Calculated properties

MgZn intermetallic (space group P6₃/mmc, #194), -1% isotropic strain within the (0001) plane by LDA -> electronic density of states near the Fermi level (within about 0.4 eV) 0.313 states/eV per atom
AgYO2 (space group R-3m), on the lattice of KYO2 by GGA-PBE -> ⟨dNN⟩ 2.440 Å, avg. NN distance at the Ag site (6 neighbors) 2.822 Å
GeSi₆C₆Sn (space group R3m, #160), +2% [11-20] uniaxial strain, lateral dimensions fixed by GGA-PBE -> calculated E_gap 0.00 eV
WC (space group P63mc) by r²SCAN (remark: without LO-TO splitting) -> highest phonon wavenumber at q = 0 (without LO–TO splitting) 711 cm⁻¹
Ti₂SiGeO₈ (space group Imm2, #44), -1% isotropic strain within the (001) plane by GGA-PBEsol -> atomic volume 9.3 Å³/atom
MnFe₃ intermetallic (space group P4/mmm, #123), +1% isotropic strain within the (100) plane by GGA-PBEsol -> electronic density of states near the Fermi level (within about 0.2 eV) 1.018 states/eV per atom, average electron speed at the Fermi level 2.536 10⁵ m/s, spin polarisation near the Fermi level 41.85 %, maximum spin magnetic moment on a single atom 2.317 μB, strain energy Es 1.976 meV per atom, average in-plane stress (tensile positive) 2.927 GPa
tungsten molybdenum nitride (W₂MoN₃) (space group Amm2, #38), +3% (010) biaxial strain, out-of-plane dimension fixed by MACE-MPA-0 (machine-learned potential) -> strain energy Es 53.06 meV per atom, average in-plane stress (tensile positive) 26.12 GPa
NaAgH₂O₂ (space group Pm, #6) by r2SCAN+D4 -> electronic density of states near the Fermi level (within about 0.2 eV) 0.019 states/eV per atom
honeycomb sodium iridate, +2.4% [010] uniaxial strain, lateral dimensions fixed by SevenNet-0 (machine-learned potential) -> strain energy Es 3.182 meV per atom, axial stress under uniaxial loading (tensile positive) 3.547 GPa
Zr₂N₂O (space group I4/mmm, #139), P = 4.5 GPa by GW (G0W0 from PBEsol) -> calculated lowest direct bandgap 3.033 eV
zinc aluminum carbide (ZnAlC) (space group F-43m, #216) by MACE-MPA-0 (machine-learned potential) -> atomic volume 12.2 Å³/atom
Bi₂Sb₂S₃Se₃ (space group R3m, #160) by PBE+D3(BJ) -> lowest q = 0 optical phonon frequency ν_opt (minus sign if imaginary) 21.49 cm⁻¹
SiSbBr (space group P3m1), on the lattice of SiSbI by WC -> average electron speed at the Fermi level 3.450 10⁵ m/s
KO₄Cl (space group F-43m, #216), P = 4.5 GPa by GGA-PBEsol -> atomic volume 14.9 Å³/atom [lab value: KO4Cl (F-43m) at ambient pressure: volume = 17.37 Å³/atom (diffraction)]
TaNbP2 (space group Pmm2), +2% uniaxial strain along [010], other dimensions held by GGA-PBEsol (remark: doubtful) -> electronic density of states near the Fermi level (within about 0.2 eV) 0.105 states/eV per atom
W4S3Se5 (space group P3m1), +0.75% uniaxial strain along [0001] by AM05 -> calculated lowest direct bandgap 0.964 eV
Hf₂CN (space group P2/m, #10) by optB86b-vdW (remark: doubtful: it includes the strain energy of another functional's geometry) -> ΔE vs. Pm order -6.176 meV per atom
Zn₂STe (space group P-4m2, #115) by PBE0@PBE -> calculated E_gap 2.46 eV [lab value: ZnS0.5Te0.5 (alloy): band gap = 2.36 eV]
SiGeO₄ (space group I4₁md, #109) by GGA-PBEsol -> lowest q = 0 optical phonon frequency ν_opt (minus sign if imaginary) 183.1 cm⁻¹
Ba2SrTi3O9 (space group P4/mmm), -4.5% uniaxial strain along [100] by GGA-PBE -> harmonic average of the effective mass of holes over crystal directions 1.149 m_e
manganese gallium phosphide (Mn₃GaP) (space group Pm-3m, #221) by GGA-PBE (remark: not the ground state; doubtful) -> electronic density of states near the Fermi level (within about 0.2 eV) 0.922 states/eV per atom
GaPSe₄ (space group I-4, #82) by HSE06@PBE -> calculated E_gap 2.36 eV
L12 PdCu₃ (space group Pm-3m, #221) by MEAM (force field) (remark: without LO-TO splitting) -> highest phonon wavenumber at q = 0 (without LO–TO splitting) 212 cm⁻¹
SiSn (space group F-43m) by LDA -> relative energy vs. the Pm polymorph -11.15 meV per atom
tantalum vanadium molybdenum oxide (TaVMoO₈) (space group P1, #1), P1 chemical order, 100% hetero-pairs by r2SCAN+rVV10 (remark: doubtful: the cells may differ in a second way, such as a distortion that only some of them made, so their differences needn't come from the stated change) -> ΔE vs. Cm order 0.583 meV per atom
Ge₄WSiO₈ (space group P2/m, #10) by GGA-PBEsol -> electronic density of states near the Fermi level (within about 0.4 eV) 0.177 states/eV per atom
CsCl-type YZn by LDA (remark: without LO-TO splitting) -> highest phonon wavenumber at q = 0 (without LO–TO splitting) 147 cm⁻¹
indium thallium gallium selenide (InTl₂GaSe₄) (space group P2/m, #10) by GGA-PBE -> calculated E_gap 0.00 eV
CsCl-type HfOs, +2% isotropic strain within the (111) plane by rev-vdW-DF2 -> lowest q = 0 optical phonon frequency ν_opt (minus sign if imaginary) 140.9 cm⁻¹
lead chromium oxide (Pb₃Cr₂O₇) (space group Cmc2₁, #36) by PBE+U -> magnetic moment 0.00 Bohr magnetons per atom
lithium iron fluoride (Li₂FeF₄) (space group P4₁22, #91) by PBE+U -> magnetic moment 0.57 Bohr magnetons per atom
PtSTe (space group P-6m2, #187) by rev-vdW-DF2 -> atomic volume 21.4 Å³/atom